Li3SbO4 (P2/c): theory against experiment

Volume: calculated: PBEsol 9.471 Å³/atom; r2SCAN+rVV10 9.31 Å³/atom; r2SCANh 9.33 Å³/atom; r2SCAN 9.42 Å³/atom; HSE06 9.422 Å³/atom; PBE 9.81 Å³/atom; LDA 9.32 Å³/atom; the RPA on the volume (on PBEsol's orbitals) 9.43 Å³/atom; SevenNet-l3i5 (machine-learned potential) 9.855 Å³/atom | measured: 9.49 Å³/atom (293 K, diffraction)